Calculated properties

Q: What does PBE give for a carbon-on-nitrogen substitution (C_N) (next to 2 Ge and 1 Si) in ordered Ge1.5Si1.5N4 (P-6) (site fraction 1/16)?
A: The substitution energy E_sub is 2.80 eV.

Q: What does LDA give for an atomically thin sheet of ordered Sb2S1.5Se1.5 (Pmn21) (1L)?
A: The hole effective mass mh* harmonically averaged over directions is 0.363 m₀.

Q: What does PET-OMat-S (machine-learned potential) give for Bi substituting for W in WMo3N4 (P-3m1) (1 in 4)?
A: The substitution energy E_sub is 5.50 eV.

Q: What does PBEsol give for the W3Ag2 (010) surface (Fmmm) (4.4 Å thick film)?
A: The workfunction is 4.53 eV.

Q: What does PBEsol give for the (001) surface of stishovite (SiO2) (P42/mnm) (6.7 Å film)?
A: The calculated E_gap is 2.10 eV.
As measured, bulk SiO2 (P42/mnm) has an optical gap of 8.75 eV (single crystal, 290 K, optical absorption threshold).

Task: estimate the rVV10 result for an atomically thin sheet of SnGeBr2I2 (P2/m) (1L).
Answer: calculated direct band gap 2.071 eV

Q: What does PBEsol give for a neutral missing hydrogen atom (v_H) in Sr2MgH6 (P-3m1) (cell size N_atoms = 27) (remark: doubtful)?
A: The total magnetization of the cell is 0.999 μB.

Task: estimate the PBE+D3(BJ) result for an atomically thin sheet of WSTe (R3m) (N = 2 layers).
Answer: average nearest-neighbor distance 2.525 Å, thickness between the outermost atoms 9.956 Å and average interlayer distance d 6.548 Å

Q: What does PBEsol give for the C54 titanium disilicide (001) surface (Fddd) (6.4 Å thick film)?
A: The workfunction is 3.85 eV.
In experiments on TiSi2 (Fddd), the work function is 3.95 eV.

Task: estimate the MACE-MPA-0 (machine-learned potential) result for TaNb (Cmmm).
Answer: formation energy per atom -0.01 eV atom⁻¹

Q: What does HSE06@PBE give for the (110) surface of thortveitite-type Mg2As2O7 (C2/m) (10.3 Å film) (remark: doubtful: the cells may differ in a second way, such as a distortion that only some of them made, so their differences needn't come from the stated change)?
A: The calculated direct band gap is 5.099 eV.

Q: What does LAK give for Mg2Cd2SSeTe2 (Pmm2)?
A: The electron effective mass is 0.20 m₀.

Q: What does PBEsol give for gallium (Cmce)?
A: The unit-cell parameter b is 7.632 Å, the mass density is 5.962 g/cm^3, the average nearest-neighbor distance is 2.492 Å and the minimum nearest-neighbour distance is 2.492 Å.
Experimentally, it has a = 4.511, b = 7.645, c = 4.517 Å (diffraction, on the paper's own axes) and a density of 5.904 g/cm³ (orthorhombic, 302.8 K, solid).

Q: What does WC give for the (110) surface of PtSn4 (Ccce) (11.2 Å film) (remark: doubtful: it includes the strain energy of another functional's geometry)?
A: The surface energy per unit area is 0.74 J/m².

Task: estimate the PBEsol result for NbTiO4 (Cmmm).
Answer: average volume per atom 11.0 Å3/atom

Q: What does PBE give for a film, in (110) orientation, of AuMg (roughly 9 Å in thickness, outermost Au sites occupied by Cu)?
A: The workfunction is 3.50 eV.

Q: What does PET-OMat-S (machine-learned potential) give for a neutral missing tantalum atom (v_Ta) in sodium tetrathiotantalate (P-43m) (32-atom supercell, elemental reference states)?
A: The ΔEf is 9.28 eV.

Q: What does PBE+D3 give for the ordered Ga0.25Al0.75N (11-20) surface (P3m1) (7.9 Å thick film) (remark: doubtful: it includes the strain energy of another functional's geometry)?
A: The surface energy per unit area is 2.39 J/m².

Task: estimate the PBEsol result for the SnSi5 (010) surface (Imm2) (d_slab = 11.9 Å, hydrogen termination).
Answer: electron affinity 3.77 eV

Q: What does r2SCAN+D3(BJ) give for a neutral missing cadmium atom (v_Cd) (site 2 of 6) in Cd6SSe5 (Cm) (cell size N_atoms = 24) (remark: doubtful: the moment doesn't fit the electron count, so bands are partly filled on this k-mesh)?
A: The total magnetization of the cell is 1.608 μB and the largest on-site spin moment is 0.245 μB.

Task: estimate the SevenNet-0 (machine-learned potential) result for the Ti2N2O (110) surface (Cmc21) (20.5 Å thick film).
Answer: surface energy per unit area 0.90 J/m²

Q: What does LDA give for the Mo2CSi (100) surface (Pmn21) (4.5 Å thick film)?
A: The workfunction is 4.62 eV.

Q: What does PBEsol give for a neutral missing vanadium atom (Va_V) in VPtSi (F-43m) (cell size N_atoms = 24)?
A: The average DOS within approximately ±0.4 eV of the Fermi level is 0.699 states/eV per atom, the spin polarization around the Fermi energy is 44.44 %, the total magnetization of the cell is 2.766 μB and the largest on-site spin moment is 0.473 μB.

Q: What does GLLB-SC give for ZrSiC2 (R3m)?
A: The hole effective mass mh* harmonically averaged over directions is 1.001 m₀.

Task: estimate the r²SCAN result for neutral antisite molybdenum on the nickel sublattice (Mo_Ni) in double perovskite strontium nickel molybdate (I4/m) (cell size N_atoms = 40).
Answer: total magnetization of the cell 8 μB and largest on-site spin moment 1.699 μB

Q: What does LDA give for the CuAu2 (001) surface (C2/c) (4.6 Å thick film) (remark: doubtful: it includes the strain energy of another functional's geometry)?
A: The surface energy per unit area is 1.56 J/m².

Task: estimate the r2SCAN+rVV10 result for a neutral O vacancy (site 4 of 4) in CdSn5O6 (Pmm2) (24-atom cell, from the pure elements) (remark: doubtful: it includes the strain energy of another functional's geometry).
Answer: ΔEf 3.67 eV

Task: estimate the PBE result for GaAl4As2P3 (P1) (remark: doubtful: it includes the strain energy of another functional's geometry).
Answer: enthalpy of mixing ΔH_mix from the I-4 end members GaAl4As5 and GaAl4P5 6.556 meV per atom

Q: What does PBE give for the (10-10) surface of BaCl2 (P-62m) (13.9 Å film)?
A: The calculated direct band gap is 4.758 eV.

Q: What does PBEsol give for a neutral missing hafnium atom (v_Hf) in Nb2HfO6 (P42/mnm) (cell size N_atoms = 36) (remark: doubtful)?
A: The total magnetization of the cell is 0.108 μB and the largest on-site spin moment is 0.028 μB.

Task: estimate the PBEsol result for the ScZnInO4 (11-20) surface (R3m) (8.5 Å thick film).
Answer: IP 5.39 eV

Q: What does MACE-MPA-0+D3(BJ) (machine-learned potential) give for the scandium oxide (0001) surface (R-3c) (9.4 Å thick film)?
A: The surface energy per unit area is 1.73 J/m².